Ga8PAs6Sb [Pmm2], +2% biaxial strain in the (001) plane / PBEsol / volume: 23.5 Å³/atom
Bi₂O₆Sr [P-31m, #162], uniaxial [0001] strain of -3% / PBEsol / volume: 15.7 Å³/atom; vs measured: unstrained Bi2O6Sr (P-31m): volume = 15.77 Å³/atom (diffraction)
C₅Mo₆ [C2/m, #12], biaxially strained by -0.8% in the (001) plane / PBE / volume: 11.3 Å³/atom
Al₂AsSb [P3m1, #156], biaxially strained by -1% in the (0001) plane / PET-OMAD-S (machine-learned potential) / volume: 25.5 Å³/atom
gamma-N₄Si₃ [Fd-3m, #227] / AM05 / volume: 8.3 Å³/atom; vs measured: N4Si3 (P63/m): volume = 10.40 Å³/atom (295 K, diffraction)
HfTiSi2 [Cmmm] / LDA / volume: 15.3 Å³/atom
SSeZr [P2₁/m, #11] / PBE+D3(BJ) / volume: 23.2 Å³/atom
CaPtGa [Pnma], -2% uniaxial strain along [100] / r2SCAN / volume: 19.6 Å³/atom; vs measured: unstrained CaPtGa (Pnma): volume = 20.14 Å³/atom (diffraction)
MnNi2SeO6 [R3] / PBE+U / volume: 10.5 Å³/atom
Mo₃S₄Se₄V [P3m1, #156], biaxially strained by +1% in the (0001) plane / PBE+D3(BJ) / volume: 18.6 Å³/atom
MoN₃TaW [R3, #146], biaxially strained by +1.5% in the (0001) plane / r2SCAN / volume: 10.6 Å³/atom
t-O₂Zr, uniaxial [001] strain of +1% / PBEsol / volume: 11.2 Å³/atom; vs measured: unstrained O2Zr (P42/nmc): volume = 11.16 Å³/atom (diffraction)
Pb₄S₃SnTe₂ [I4mm, #107], uniaxial [110] strain of -2% / LDA / volume: 27.5 Å³/atom
Ni₅Pt [P-3m1, #164] / PBEsol / volume: 11.4 Å³/atom
C₃Ge₂Si₃ [Cmm2, #35] / GFN1-xTB (tight binding) / volume: 14.3 Å³/atom
Ti2InN [P63/mmc], at 6 GPa / SevenNet-l3i5 (machine-learned potential) / volume: 14.0 Å³/atom